Computed values

Q: What does DFT (r2SCAN) give for a neutral H interstitial in ZrAl3 in C2/m (32-atom cell)?
A: The DOS within ~0.4 eV of E_F is 0.245 states/eV per atom.

Q: What does DFT (r2SCAN) give for substitutional Sn on the In site in cubic In1 Pd1 Pt1 Zr1 in F-43m (1/8 substitution)?
A: The DOS within ~0.4 eV of E_F is 0.529 states/eV per atom.

Q: What does PBE0-1/3 give for substitutional As on the Li site in ferroelectric LiNbO3 in R3c (1/8 substitution) (remark: doubtful: the moment doesn't fit the electron count, so bands are partly filled on this k-mesh)?
A: The theoretical largest energy gap near the Fermi level is 3.449 eV, the theoretical HOMO-LUMO gap is 0.000 eV, the net magnetic moment of the simulation cell (spin only) is 0.750 μ_B and the largest local magnetic moment (spin contribution) is 0.171 μ_B.
When undoped LiNbO3 (R3c) is measured, the band gap is 3.88 eV (UV absorption edge).

Task: estimate the OFR2 result for Zn6Se4TeS in C222.
Answer: harmonic mean of the directional hole effective masses 0.304 m_0

Q: What does r2SCAN+D3(BJ)-ATM give for monoclinic Ag1 La3 O6 in P2/m?
A: The harmonic mean of the directional hole effective masses is 2.254 m_0.

Task: estimate the optB88-vdW result for rhombohedral Cl1 H1 Y1 Zr1 in R3m (remark: doubtful: it includes the strain energy of another functional's geometry).
Answer: E_f -0.87 eV/atom

Task: estimate the MVS result for tetragonal Au1 Zn1 Zr2(110) surface in P4/mmm (slab thickness = 4.4 Å).
Answer: DOS within ~0.2 eV of E_F 1.637 states/eV per atom

Q: What does hybrid DFT (HSE06) give for tetragonal ordered Cs0.5Rb0.5AuS2 in P4/m?
A: The Debye temperature from elastic wave velocities is 162.2 K.

Q: What does HSE03 give for a sheet of AsSe2 in C2 (2 layers)?
A: The theoretical lowest direct bandgap is 2.244 eV.

Q: What does DFT (PBEsol) give for substitutional W on the Ag site in orthorhombic AgCNS in Pnnm (W doping level: 12.5%)?
A: The ⟨d_NN⟩ at the dopant site is 1.909 Å and the relative variation of the volume per atom is 0.105 %.

Task: estimate the PBE0-1/3 result for Cs3RbOBr2 in Immm (remark: doubtful: it includes the strain energy of another functional's geometry).
Answer: mixing energy relative to Rb4OBr2 and Cs4OBr2 in the I4/mmm structure -10.15 meV atom⁻¹

Q: What does DFT (PBEsol) give for a neutral vacancy on the Cu sublattice (site 2 of 3) in monoclinic Ag1 Cu2 in C2/m (36-atom simulation cell, Ag-rich chemical potentials) (remark: doubtful: it relaxed to a cell whose proportions differ from the given one's by over 8%)?
A: The formation enthalpy is 1.04 eV.

Task: estimate the HISS+SOC result for the (001) surface of SrAg2GeS4 in I222 (7.6 Å film).
Answer: IP 6.37 eV

Task: estimate the PET-OMat-S (machine-learned potential) result for a neutral Pt-on-Pd antisite in a sheet of Pt3PdSe8 (48-atom cell, from the pure elements).
Answer: formation enthalpy -0.45 eV

Task: estimate the PBEsol+D3(BJ) result for substitutional Cd on the Cu site in 3R β-CuCNS (Cd doping level: 25%) (remark: doubtful).
Answer: net magnetic moment of the simulation cell (spin only) 0.000 μ_B and largest local magnetic moment (spin contribution) 0.000 μ_B

Q: What does MVS give for B1 UAs(001) surface (slab thickness = 17.1 Å)?
A: The theoretical E_g is 0.00 eV.
Experimentally, bulk UAs (Fm-3m) has a band gap of 0 eV (a metal, no gap).

Q: What does DFT (r2SCAN) give for substitutional Si on the Ga site in cubic Co1 Ga1 Sn1 in F-43m (1/8 substitution)?
A: The cell length a is 5.863 Å, the average nearest-neighbor distance at the 4-coordinate dopant site is 2.449 Å and the relative variation of the volume per atom is -0.727 %.

Task: estimate the MN15 result for Bi substituting for Sn in SnGaF5 in C2/c (1 in 4).
Answer: theoretical HOMO-LUMO gap 3.536 eV, net magnetic moment of the simulation cell (spin only) 1 μ_B and largest local magnetic moment (spin contribution) 0.429 μ_B

Task: estimate the MS1 result for rhombohedral Ba1 Ga1 Ir1 Sr1 in R3m (remark: doubtful: it includes the strain energy of another functional's geometry).
Answer: E_f -0.39 eV/atom

Q: What does hybrid DFT (HSE06) give for Co substituting for Ca in scheelite-type CaMoO4 in I41/a (10% Co)?
A: The theoretical largest energy gap near the Fermi level is 4.799 eV, the theoretical HOMO-LUMO gap is 4.799 eV, the net magnetic moment of the simulation cell (spin only) is 3 μ_B and the largest local magnetic moment (spin contribution) is 2.732 μ_B.
When undoped CaMoO4 (I41/a) is measured, the band gap is 4.76 eV (single crystal, optical absorption edge).

Task: estimate the r2SCAN+rVV10 result for substitutional Zn on the Ni site (site 3 of 4) in orthorhombic Al7 Cu3 Ni4 in Amm2 (Zn doping level: 25%).
Answer: DOS within ~0.4 eV of E_F 0.279 states/eV per atom

Q: What does DFT (r2SCAN) give for rhombohedral Al2 Pt1 Sr1 in R-3m?
A: The volume per atom is 23.0 Å3/atom.

Task: estimate the SevenNet-0+D3(BJ) (machine-learned potential) result for trigonal ordered Cd0.125Zn0.875S0.75Te0.25 in P3m1.
Answer: bulk modulus 66 GPa

Q: What does hybrid DFT (HSE06) give for the (100) surface of Ta4Mo3 in C2/m (5.1 Å film) (remark: doubtful: it includes the strain energy of another functional's geometry)?
A: The surface energy is 3.12 J/m2.